SrCu2SnSe4 (copper strontium tin selenide) (Ama2) | HSEsol | formation enthalpy -0.87 eV per atom
PtSbSe (P213) | r2SCAN | formation enthalpy -0.47 eV per atom
NiHfS2 (P3m1) | r2SCAN | formation enthalpy -1.32 eV per atom
BiTa3O9 (P21/m) | r2SCANh | formation enthalpy -2.78 eV per atom
Cu16Zn8Sn7TaPTe7Se24 (Cm) | HSEsol | formation enthalpy -0.46 eV per atom
Sr2PbO4 (strontium orthoplumbate) (Pbam) | PBEsol | formation enthalpy -2.14 eV per atom [experiment: formation enthalpy = -1565 kJ/mol, or -2.317 eV/atom (powder, 298.15 K, isoperibol solution calorimetry in 6M HCl)]
trippkeite copper(II) metaarsenite | r2SCAN | formation enthalpy -1.13 eV per atom
LiCrF6 (R-3) | r2SCAN+U+rVV10 | formation enthalpy -2.56 eV per atom
Pd4Ag3Hg (Amm2) | r2SCAN | formation enthalpy -0.11 eV per atom
K5Ba3Bi4Hf4O24 (P-42m) | r2SCAN | formation enthalpy -2.36 eV per atom
Y10HfN12 (I4/mmm) | r2SCAN | formation enthalpy -1.86 eV per atom
LiZr2TaC2O2 (R-3m) | r2SCAN | formation enthalpy -1.92 eV per atom
In4SbAs3 (Pmn21) | HSE06 | formation enthalpy -0.30 eV per atom
Bi3NbO7 (C2221) | r2SCAN | formation enthalpy -1.83 eV per atom
NdAuIn (P-62m) | r2SCAN | formation enthalpy -0.85 eV per atom
VO2Cl (vanadium dioxide chloride) (P4/n) | r2SCAN+rVV10 | formation enthalpy -2.12 eV per atom [experiment: VO2Cl (phase not stated): formation enthalpy = -183 kcal/mol (298 K)]
KLiBa7Al12O24Te (R3m) | r2SCAN | formation enthalpy -3.11 eV per atom
MgNiSi2O6 (P21/c) | r2SCAN+U | formation enthalpy -2.76 eV per atom
BiO(NO3) (bismuthyl nitrate) (Aem2), no spin | r2SCAN+rVV10 | formation enthalpy -0.77 eV per atom
Ca7Ta16PoO48 (I-42m) | r2SCANh | formation enthalpy -3.12 eV per atom
Th3InN (Pm-3m) | r2SCAN | formation enthalpy -0.84 eV per atom
BaMg3Al2Ge2O10F2 (C2) | HSE06 | formation enthalpy -2.83 eV per atom
NbCoAl (Cmcm) | PBEsol | formation enthalpy -0.38 eV per atom
Fe2Mo3O12 (R-3c) | r2SCAN+U | formation enthalpy -1.85 eV per atom [experiment: Fe2Mo3O12 (P21/c): formation enthalpy = -702 kcal/mol (298 K)]
TaMo35N19 (Cm) | r2SCAN | formation enthalpy -0.38 eV per atom
MgCu3 (R3m) | r2SCAN | formation enthalpy -0.06 eV per atom
Cs4ZnSe3 (P-1) | r2SCAN+rVV10 | formation enthalpy -1.27 eV per atom
V2O5 (P42/m) | r2SCAN+D4 | formation enthalpy -2.45 eV per atom [experiment: V2O5 (Pmmn): formation enthalpy = -370.6 kcal/mol, or -2.296 eV/atom (298.15 K)]
CaGeSi (R-3m) | r2SCAN+rVV10 | formation enthalpy -0.49 eV per atom
La2NiSiO6 (R-3) | r2SCAN | formation enthalpy -3.05 eV per atom
Ni4GeSi7 (P-43m) | r2SCAN | formation enthalpy -0.31 eV per atom
Li2BaMg2SiTe2 (R-3m) | r2SCAN | formation enthalpy -0.98 eV per atom